Simulation summary

Formula  Symmetry  Case  Functional  Remark  Result  experiment
La2PtCu intermetallic  Amm2  -3.6% biaxial strain in the (100) plane  PBEsol  -  density of states N(E) averaged over approximately EF ± 0.2 eV 0.908 states/eV per atom; Fermi-surface average of vF 3.772 10⁵ m/s; E_strain 15.77 meV per atom; direction-averaged in-plane stress σip (positive for tension) -2.992 GPa  -
Ru3Al intermetallic  Fm-3m  on the lattice of Fe3Al  PBEsol  -  lowest zone-center optical phonon frequency (negative if imaginary) 297.1 1/cm  -
CuGaO2  I-42d  -  r2SCAN  -  density of states N(E) averaged over approximately EF ± 0.2 eV 0.520 states/eV per atom; total-energy difference E − E_R-3m 177.1 meV per atom  -
Mo4AlC2As  P-6m2  -  MS2  -  density of states N(E) averaged over approximately EF ± 0.2 eV 0.660 states/eV per atom  -
TiV2MoO6  R3  +1.2% biaxial strain in the (11-20) plane  r2SCAN  doubtful  average volume per atom 10.5 Å3/atom  -
BaPd2Sn2 intermetallic  C2/m  -  MACE-MPA-0 (machine-learned potential)  -  compression modulus 51 GPa  -
Nb3Mo intermetallic  Cmcm  -  PBEsol  -  elastic Debye temperature θD 278.4 K  Nb3Mo (alloy, Im-3m): Debye temperature 305 K (calorimetric, low-temperature specific heat)
AlSn2GeC3N  Pm  -  WC  -  calculated band gap 1.53 eV  -